DFT-LDA gives monoclinic MgCd$_2$Cl$_6$ (C2/m) a calculated band gap E$_g$ of 3.48 eV.
HSE gives trigonal Fe$_3$Co$_2$Pt(10$\bar{1}$0) surface (P$\bar{3}$m1) (3.5 Å thick film) a calculated band gap E$_g$ of 0.00 eV.
HSEsol gives monoclinic NiC$_2$N$_2$S$_2$ (C2/m) a calculated band gap E$_g$ of 2.55 eV. Experimentally, it has a band gap of 2.5 eV (powder, diffuse reflectance).
r²SCAN+SOC gives tetragonal AgInSn$_2$(110) surface (P4/mmm) (7.0 Å thick film) a calculated band gap E$_g$ of 0.00 eV.